{"formula": "TiCu₃LiTe₄", "sg": "P4̄3m, #215", "xc": "DFT (r2SCAN)", "atomic volume [Å^3/atom]": 25.1}
{"formula": "V₂TiB₆", "sg": "P6/mmm, #191", "xc": "DFT (r2SCAN)", "atomic volume [Å^3/atom]": 8.0}
{"formula": "mercury(II) sulfide", "sg": "P6₃mc, #186", "xc": "r2SCAN+rVV10", "atomic volume [Å^3/atom]": 25.6, "experiment": "HgS (F-43m): volume 25.05 Å³/atom (diffraction)"}
{"formula": "Pt5HgP", "sg": "P4/mmm", "xc": "DFT (r2SCAN)", "atomic volume [Å^3/atom]": 15.9}
{"formula": "Sn₇Ge₁₆MoO₄₈", "sg": "P1, #1", "xc": "DFT (r2SCAN)", "atomic volume [Å^3/atom]": 13.3}
{"formula": "SnBeAg₂S₄", "sg": "I4̄, #82", "xc": "r2SCAN+rVV10", "atomic volume [Å^3/atom]": 20.9}
{"formula": "Ti₆CO₂", "sg": "P3̄1m, #162", "xc": "DFT (r2SCAN)", "atomic volume [Å^3/atom]": 12.4}
{"formula": "ZnMg₄O₅", "sg": "I4/m, #87", "xc": "HSE06+D3", "atomic volume [Å^3/atom]": 9.1}
{"formula": "aluminate sodalite Al₆Sr₄O₁₂Se", "xc": "DFT (r2SCAN)", "atomic volume [Å^3/atom]": 17.6}
{"formula": "Hg₂Ag₂BaO₄", "sg": "P4/nbm, #125", "xc": "DFT (r2SCAN)", "atomic volume [Å^3/atom]": 18.3, "experiment": "volume 18.11 Å³/atom (diffraction)"}
{"formula": "Ba₅B₃O₉CN", "sg": "C222₁, #20", "xc": "DFT (r2SCAN)", "atomic volume [Å^3/atom]": 16.3}
{"formula": "SrLiAs", "sg": "Pnma, #62", "xc": "DFT (r2SCAN)", "atomic volume [Å^3/atom]": 23.2, "experiment": "volume 23.13 Å³/atom (295 K, diffraction)"}
{"formula": "Mo₂VTi₂", "sg": "I4/mmm, #139", "xc": "DFT (r2SCAN)", "atomic volume [Å^3/atom]": 15.6}
{"formula": "Lu₃C₂Sb", "sg": "P6₃/mmc, #194", "xc": "DFT (r2SCAN)", "atomic volume [Å^3/atom]": 18.5}
{"formula": "Sn₂ZnAs₃", "sg": "Cc, #9", "xc": "DFT (r2SCAN)", "atomic volume [Å^3/atom]": 27.4}
{"formula": "Cd₈Te₇Se", "sg": "F4̄3m, #216", "xc": "r2SCAN+rVV10", "atomic volume [Å^3/atom]": 33.8}